Simulation summary

According to DFT (r2SCAN), AlInSi (F-43m, no. 216) (at the lattice parameters of LiAlSi) has a calculated band gap of 0.0 eV.
At the PBE0@PBE level, Ga2AlN3 (P3m1) shows a calculated band gap of 4.3 eV. When Ga2AlN3 (alloy, P63mc) is measured, the band gap is 4.09 eV (film, photoluminescence peak).
According to DFT-PBEsol, full-Heusler Fe2SnTi has a calculated band gap of 0.0 eV.
According to PBE+D3(BJ), MgZn2O3 (I-4m2) (+3% uniaxial strain along [001]) has a calculated band gap of 1.5 eV. Experiment gives MgZn2O3 (alloy, P63mc) a band gap of 3.99 eV (film, optical transmission).
According to DFT-PBEsol, FeSbV (F-43m, no. 216) (P = 6 GPa) has a calculated band gap of 0.3 eV.
According to DFT (r2SCAN), AgCuAl2 (Pmm2) has a calculated band gap of 0.0 eV.
According to hybrid DFT (HSE06), CaP2Zn2 (P-3m1, no. 164) has a calculated band gap of 1.5 eV.
According to rSCAN, HfNi2Si2 (I4/mmm, no. 139) has a calculated band gap of 0.0 eV.
At the HSE06@PBE level, CaGaGeH (P3m1) shows a calculated band gap of 0.9 eV.
According to DFT-PBEsol, AgAlTi2 (I4/mmm, no. 139) (at the lattice parameters of Ti2CuAl) has a calculated band gap of 0.0 eV.
According to HSE06@PBE, ordered AlP0.5Sb0.5 (P3m1, no. 156) (P = 1 GPa) has a calculated band gap of 0.9 eV.
According to LDA (VWN), ordered Mg0.75Zn0.25O (Pm-3m, no. 221) has a calculated band gap of 2.3 eV.
According to LAK, half-Heusler InLiSi has a calculated band gap of 0.8 eV.
According to DFT-PBEsol, rock salt ClLi (+3.6% biaxial (001) strain at constant perpendicular cell length) has a calculated band gap of 5.9 eV. Measurements on unstrained ClLi (Fm-3m) find a band gap of 9.4 eV.
At the DFT-PBEsol level, Nowotny–Juza LiPZn shows a calculated band gap of 1.1 eV. Measurements on it find a band gap of 2.04 eV (direct).
At the GW (G0W0 from PBE) level, AlBaHSi (P3m1, no. 156) (-2.4% axial strain in the [0001] direction) shows a calculated band gap of 1.0 eV.
At the WC level, fluorite CdF2 (Fm-3m) shows a calculated band gap of 2.9 eV. Experiment gives CdF2 (Fm-3m) a band gap of 8.0 eV (cubic fluorite).
According to TPSS, ordered Si0.5Ge0.25Sn0.25 (Fmm2, no. 42) (-1.5% axial strain in the [010] direction) has a calculated band gap of 0.0 eV.
At the HSE06@PBE level, GaN2Y (P-4m2, no. 115) ((110) biaxial strain, ε = +1.5%) shows a calculated band gap of 1.6 eV.
At the HSE06@PBE level, B3 OZn (P = 15 GPa) shows a calculated band gap of 2.7 eV. Measurements on OZn (zinc blende, F-43m) at ambient pressure find a band gap of 3.27 eV.
According to HSE06@PBE, antiperovskite NSbSr3 has a calculated band gap of 1.2 eV. In experiments on NSbSr3 (Pm-3m), the optical gap is 1.15 eV (at an unstated temperature, by diffuse reflectance, on a powder).
At the PW91 level, Al3Pt2 (P-3m1, no. 164) ((0001) biaxial strain, ε = -3%) shows a calculated band gap of 0.0 eV.
At the DFT-PBE level, In4N3Sb (P-43m, no. 215) shows a calculated band gap of 0.0 eV.
According to DFT-PBEsol, CNNb3 (R3m, no. 160) has a calculated band gap of 0.0 eV.
According to DFT-PBE, cubic diamond (C) (+1.6% axial strain in the [001] direction) has a calculated band gap of 4.0 eV. When unstrained C (diamond, Fd-3m) is measured, the band gap is 5.5 eV.
At the DFT-PBE level, C2SiTi (R3m, no. 160) (uniaxial ε_[1-100] = +2%, ε_⊥ = 0) shows a calculated band gap of 1.2 eV.
At the WC+SOC level, cubic KO3Ta shows a calculated band gap of 2.0 eV. Experiment gives KO3Ta (Pm-3m) a band gap of 3.5 eV (n-type).
According to GW (G0W0 from PBE), AlH3 (R-3c, no. 167) has a calculated band gap of 4.5 eV. Experiment gives it an optical gap of 3.72 eV (powder, UV-vis diffuse reflectance absorption edge).
According to r²SCAN+SOC, hexagonal ReB2 (P63/mmc) has a calculated band gap of 0.0 eV.
At the HSE06@PBE level, ordered In0.5Ga0.5N (P3m1, no. 156) (+2.4% biaxial (0001) strain at constant perpendicular cell length) shows a calculated band gap of 1.2 eV. In the lab, In0.5Ga0.5N (alloy, wurtzite, P63mc) shows a band gap of 1.75 eV (film, 295 K, optical absorption).
At the DFT (LDA) level, AsB2N (P-4m2, no. 115) (P = 9 GPa) shows a calculated band gap of 0.0 eV.
According to DFT-PBE, AlGaInP3 (P3m1, no. 156) (+1.6% axial strain in the [0001] direction) has a calculated band gap of 1.1 eV.